DFT results

formula	space group	system	method	remark	result	experiment
chromium tribromide (CrBr3)	-	freestanding sheet	PW91	-	electron affinity 4.81 eV	-
Pb2TiHfO6	P4/mmm	-	GGA-PBE	-	bulk modulus B_0 167 GPa	-
hexagonal GeSb4Te7	P-3m1	-2% biaxial strain in the (0001) plane	rVV10	doubtful: the gap is so narrow that the bands may be inverted	hole eff. mass (directional harmonic avg.) 0.049 m_e	GeSb4Te7 (P-3m1): hole mass 0.46 m_e (conductivity mass, strongly degenerate p-type)
Cu3Sc2AlO6	C2/m	-	SevenNet-0 (machine-learned potential)	-	atomic volume 12.1 Å³/atom	-
Sr2ScReO6	Fm-3m	(001) plane strained biaxially by +2.25%	r²SCAN	doubtful	spin polarization P close to the Fermi level 99.64 %; maximum local spin moment 1.562 Bohr magnetons	-
W2V2S5Te3	Cm	-	PBE+D3(BJ)	-	formation energy from the elements -0.66 eV/atom	-
CuCo7	P4/mmm	ε_biax = -1.5% in the (001) plane, all other strains zero	GGA-PBE	doubtful	strain-induced change in total energy 6.767 meV/atom	-
CsNiSn3O8	Cm	-	PBE+U	-	lattice parameter along the a axis 14.92 Å; lattice constant b 3.214 Å; cell parameter along the c axis 10.61 Å; conventional-cell β 134.1 degrees	-
WMo3Se8	P-6m2	+1% uniaxial strain along [1-100], other dimensions held	PBE+D3(BJ)	without LO-TO splitting	top zone-centre optical mode 348 1/cm	-
BaCaRu2O6	Imm2	-	GGA-PBE	-	N(E) within ~0.2 eV of E_F 0.406 states/eV per atom; spin polarization P close to the Fermi level -53.62 %; maximum local spin moment 1.052 Bohr magnetons	-
scandium aluminate (ScAlO3)	R32	-	r²SCAN	-	atomic volume 10.1 Å³/atom	ScAlO3 (Pnma): volume 9.30 Å³/atom (293 K, diffraction)
Sn7Ge3Si2	P3m1	-2.4% uniaxial strain along [1-100], other dimensions held	GGA-PBE	-	strain-induced change in total energy 3.815 meV/atom; uniaxial stress (tension positive) -1.781 GPa	-
GeSi2	C2/c	(001) plane strained biaxially by -2.4%	GGA-PBE	-	electron effective mass m* 0.25 m_e	-
β-quartz germanium dioxide	-	-	GGA-PBEsol	doubtful	hole eff. mass (directional harmonic avg.) 3.445 m_e	-
Sr3Ti2SnO9	P4/mmm	-1.6% strain applied along the [001] axis	GGA-PBE	doubtful	hole eff. mass (directional harmonic avg.) 1.157 m_e	-
Nb7Co6 mu phase	-	-	GGA-PBEsol	-	N(E) within ~0.4 eV of E_F 1.057 states/eV per atom	-